DFT results

Compound; Space group; System; expt.; Method; Result
Pd₂SiGe (0 1 0); Pmc2₁, orthorhombic; film 12.3 angstroms in thickness; -; LDA; work function φ 4.65 eV
Sc₂YGaN₄; Pmmm, orthorhombic; neutral Sc vacancy (V(Sc)), 32-atom supercell, referenced to the pure elements; -; PBEsol; defect formation enthalpy ΔHf 9.10 eV
C49-TiSi₂ (0 0 1); -; film 8.8 angstroms in thickness; TiSi2 (Fddd): work function = 3.95 eV; r²SCAN; work function φ 4.59 eV
Ga3AlN4; P3m1; (11-20) surface, 4.7 Å film; Ga3AlN4 (alloy, P63mc): band gap = 3.95 eV (film, 106 nm, 300 K, spectroscopic ellipsometry); HSE06@PBE; theoretical minimum vertical band gap 2.674 eV